Computed values

At the PBEsol level, Cs4RuO4 (space group No. 12) shows a volume of 23.8 Å³/atom.
At the r2SCAN level, Fe5Ge2Si (space group Fmmm) (remark: not the ground state; doubtful: it includes the strain energy of another functional's geometry) shows a formation energy of 0.13 eV/atom.
At the HSE06 level, Ge3P4 (space group No. 215) shows a theoretical band gap of 0.80 eV.
At the PET-OMat-S (machine-learned potential) level, NiAuCu2In8 (space group No. 139) shows a bulk modulus of 59 GPa.
According to optB88-vdW, Cs2AgAuCl6 (space group No. 139) (ε_[001] = +0.8%, uniaxial) has a hole mass (harmonic mean over directions) of 0.363 m_e.
In the lab, unstrained Mo2N (phase not stated) shows a band gap of 0 eV (a metal, no gap). According to PBEsol+DMFT, Mo2N (space group I41/amd) (+3.6% shear strain between [110] and [001]) has a theoretical band gap of 0.00 eV.
At the rev-vdW-DF2 level, CoAsO4 (space group No. 30) shows a shear modulus (Hill average) of 141.9 GPa, a Young's modulus (Hill average) of 351.0 GPa, a Poisson's ratio (Hill average) of 0.237, a longitudinal speed of sound in a polycrystal of 8.236 km/s and a transverse speed of sound in a polycrystal of 4.835 km/s.
According to AM05, La2SbSe (space group No. 227) (remark: doubtful: it includes the strain energy of another functional's geometry) has a formation energy of -1.64 eV/atom.
According to LDA, Be8HfTa3 (space group No. 69) has a density of states within about 0.4 eV of the Fermi level of 0.366 states/eV per atom.
According to WC, MoCo4Al5 (space group No. 123) (under biaxial strain of -3% in the (100) plane, other dimensions fixed) has a density of states within about 0.2 eV of the Fermi level of 0.574 states/eV per atom.
At the r2SCAN level, C6H18Cr2N12 (space group No. 148) (ε_[1-100] = -1.6%, uniaxial) shows a largest spin moment on one atom of 2.698 μB.
At the LDA level, In2SnGeGa2S6 (space group Amm2) shows a density of states within about 0.4 eV of the Fermi level of 0.361 states/eV per atom.
According to PBEsol, K2CdPb (space group No. 63) (remark: without LO-TO splitting) has a highest zone-center phonon of 165 cm-1.
According to r2SCAN, LiNbIrAl (space group No. 111) (+0.8% equibiaxial strain in (100)) has a volume of 14.9 Å³/atom.
At the PET-MAD-S 1.6 (machine-learned potential) level, Ti3Ta2NbGe4 (space group No. 38) (-1% equibiaxial strain in (001)) shows an energy relative to the unstrained cell of 2.782 meV/atom and a mean in-plane stress, positive in tension of -2.818 GPa.
At the MEAM (force field) level, CoNi7 (space group No. 225) (under biaxial strain of -1.5% in the (001) plane, other dimensions fixed) shows an energy relative to the unstrained cell of 6.897 meV/atom and a mean in-plane stress, positive in tension of -6.987 GPa.
According to MACE-MPA-0 (machine-learned potential), YSc4Ru5 (space group No. 123) has a bulk modulus of 131 GPa.
According to HSE06, SrFeCr2O8 (space group No. 164) (ε_[11-20] = -1%, uniaxial) has a density of states within about 0.4 eV of the Fermi level of 0.161 states/eV per atom, a spin polarisation near the Fermi level of -100 % and a largest spin moment on one atom of 4.053 μB.
At the PBEsol+D3 level, C32H16O6 (space group P21/c) (at 3 GPa) shows a theoretical smallest direct gap of 0.717 eV.
At the HSE06 level, Au2HgGeS3Se (space group No. 8) (remark: doubtful: it relaxed to a cell whose proportions differ from the given one's by over 8%) shows an electron effective mass of 0.48 m_e.
At the PBEsol level, Pt5Ag4 (space group No. 139) shows a formation energy of 0.03 eV/atom.
According to PBEsol, Co3Au3Sn2 (space group Pm) (-2% uniaxial strain along [010]) has a magnetic moment of 0.00 μB/atom.
At the LDA level, Li2BaCrO4 (space group No. 121) (++−− spin pattern) shows a magnetic moment of 0.00 μB/atom.
According to r2SCAN, Cu4In3Sn2Sb (space group No. 156) has a volume of 20.3 Å³/atom.
Measurements on SrMnO3 (Pm-3m) find an ordered moment of 2.6 μB (for Mn, 77 K, neutron diffraction). According to LDA, SrMnO3 (space group R-3c) (spins ferromagnetic) has a density of states within about 0.2 eV of the Fermi level of 0.290 states/eV per atom, a spin polarisation near the Fermi level of 81.24 % and a largest spin moment on one atom of 2.537 μB.
According to MACE-MPA-0 (machine-learned potential), TaCoCu4 (space group No. 216) has a volume of 12.3 Å³/atom.
At the r2SCAN level, pyrite LiO2 shows a theoretical band gap of 0.00 eV.
According to TPSS, In2O3 (space group Pbcn) (+3.6% shear strain between [001] and [010]) (remark: doubtful) has a hole mass (harmonic mean over directions) of 2.418 m_e.
At the MACE-MPA-0 (machine-learned potential) level, BaYLiTe3 (space group No. 11) (remark: without LO-TO splitting) shows a highest zone-center phonon of 336 cm-1.
According to MS0, Nb5Te2 (space group No. 139) (-1% equibiaxial strain in (001)) has a density of states within about 0.2 eV of the Fermi level of 0.845 states/eV per atom.
According to PBEsol+DMFT, La2Ru2GaSi (space group No. 99) has a largest lasting moment of a d shell in the paramagnet of 0.060 μB, a largest instantaneous moment of a d shell of 1.464 μB and a mass enhancement of the quasiparticles of 1.043.
At the r2SCAN level, TiAg5 (space group No. 65) (in the MnAg5 lattice) shows a theoretical band gap of 0.00 eV.